Computed values

formula	symmetry	case	method	calculated E_gap [eV]	experiment
Ta6C2N	P312	(11-20) facet, 8.1 Å thick film	DFT-r2SCAN	0.00	-
rutile-type silica	-	(001) facet, 5.4 Å thick film	HSE06@PBE	6.07	bulk SiO2 (P42/mnm): optical gap = 8.75 eV (single crystal, 290 K, optical absorption threshold)
Al3NAs2	I-4m2	-	DFT-PBE	0.19	-
Cd2SeTe	P3m1	(11-20) facet, 6.6 Å thick film	HSEsol	2.57	-
fcc nickel	-	(110) facet, 11.0 Å thick film	DFT-PBEsol	0.00	bulk Ni (Fm-3m): band gap = 0 eV (a metal, no gap)
BaLa2HfO6	-	(001) film, about 9 Å thick (on the ordered crystal's own axes)	r²SCAN+rVV10	3.36	-
NaCl-type potassium iodide	-	-	SCAN	4.63	band gap = 6.34 eV (rock salt, mostly low-temperature values)
GeSi2C2Sn	P3m1	(11-20) facet, 3.5 Å thick film	DFT-PBEsol	0.91	-